Compound, Symmetry, System, expt., Method, Remark, Result
tetragonal cesium rubidium tantalum sulfide Cs₂RbTaS₈, No. 121, -, -, DFT (LDA), -, formation energy -0.97 eV/atom
monoclinic ordered WTaSe₃.₅Te₀.₅, No. 6, -, -, r²SCAN+D3(BJ), -, density 8.899 g/cm³; mean distance to the nearest neighbour 2.562 Å; lattice constant a 5.906 Å; lattice constant b 3.408 Å; lattice constant c 13.07 Å; β of the conventional cell 90.08 °
monoclinic sodium tungsten sulfide NaW₂S₄, No. 10, -, -, MACE-MPA-0 (machine-learned potential), -, bulk modulus 41 GPa
wurtzite gallium monophosphide, No. 186, -, -, DFT (LDA), -, elastic constant C33 199.2 GPa; elastic constant C44 44.67 GPa
trigonal C₆GeSi₅, No. 157, "+1% biaxial strain in the (10-10) plane, other dimensions held", -, DFT-PBE, -, mean electron effective mass 0.37 m_e
trigonal CHf₄NSn₂, No. 164, on the lattice of Ti4Sn2CN, -, DFT-PBEsol, -, density of states within about 0.2 eV of the Fermi level 0.290 states/eV per atom
dibismuth triselenide (Bi₂Se₃), -, "sheet, +3% biaxial strain in its plane", -, DFT (LDA), -, electron affinity 5.72 eV
Ga2Al2AsSb3, R3m, -, -, PET-OMat-S (machine-learned potential), -, bulk modulus 50 GPa
rutile NbO2, P42/mnm, -, -, PET-OMat-S (machine-learned potential), without LO-TO splitting, highest zone-center phonon frequency 679 cm-1
rhombohedral lutetium gallium aluminum oxide LuGa₂AlO₆, No. 146, -, -, MACE-MPA-0 (machine-learned potential), -, formation energy -2.70 eV/atom
monoclinic CuInO₆Si₂, No. 15, -, -, rSCAN, doubtful: it includes the strain energy of another functional's geometry, formation energy -2.17 eV/atom
tetragonal intermetallic RuGa₃, No. 136, -, -, HSE06@PBE, -, calculated band gap 0.85 eV
rhombohedral lithium platinum fluoride LiPtF₆, No. 148, -0.75% biaxial strain in the (0001) plane, -, DFT-PBEsol, -, volume 12.1 Å³/atom
HfNbN2, Pmmn, -, -, MACE-MPA-0 (machine-learned potential), -, bulk modulus 310 GPa
EuCo6Ga6, P6/mmm, -, -, PBE+U, -, lattice constant a 5.077 Å; lattice constant c 8.202 Å
Co, Fm-3m, -, bulk modulus 182 GPa (300 K), DFT-PBEsol, -, bulk modulus 251 GPa
tetragonal intermetallic AuInSn, No. 107, -, -, PBE+D3(BJ), -, density of states within about 0.2 eV of the Fermi level 0.489 states/eV per atom
In3SbP2, I-4m2, -0.5% biaxial strain in the (110) plane, "In3SbP2 (alloy, F-43m): highest zone-centre phonon 295 cm⁻¹ (film, room-temperature Raman scattering)", DFT-PBE, without LO-TO splitting, highest zone-center phonon frequency 286 cm-1
monoclinic CSi₃, No. 6, -, -, SevenNet-l3i5 (machine-learned potential), -, lowest optical phonon at the zone centre (negative if imaginary) 96.34 cm⁻¹
trigonal MoSTe₃Ti, No. 156, -1.5% uniaxial strain along [0001], -, rev-vdW-DF2, -, "energy relative to the unstrained cell 0.776 meV/atom; uniaxial stress, positive in tension -0.628 GPa"
hexagonal ordered Si₀.₅Ge₀.₅, No. 186, -4.5% biaxial strain in the (0001) plane, -, DFT-PBE, -, "energy relative to the unstrained cell 58.18 meV/atom; mean in-plane stress, positive in tension -9.891 GPa"
rhombohedral iron nickel titanium oxide FeNiTi₂O₆, No. 146, -, -, PBE+U, -, net magnetic moment 0.60 μB/atom
gray tin (elemental tin), -, -, "C11 69 GPa (inelastic neutron scattering), C12 29.3 GPa (gray tin), C44 36.2 GPa (gray tin); Sn (body-centred tetragonal, I41/amd): Young's modulus 55 GPa; Sn (tetragonal, I41/amd): shear modulus 20.4 GPa (polycrystal)", DFT-PBE, -, density of states within about 0.2 eV of the Fermi level 0.086 states/eV per atom; shear modulus (Hill average) 20.27 GPa; Young's modulus (Hill average) 51.14 GPa; elastic constant C11 54.84 GPa; elastic constant C12 26.18 GPa; elastic constant C44 25.57 GPa
orthorhombic cesium copper chloride CsCu₂Cl₃, No. 63, +0.8% biaxial strain in the (001) plane, unstrained CsCu2Cl3 (Cmcm): volume 26.35 Å³/atom (diffraction), PET-OMat-S+D3(BJ) (machine-learned potential), -, volume 25.5 Å³/atom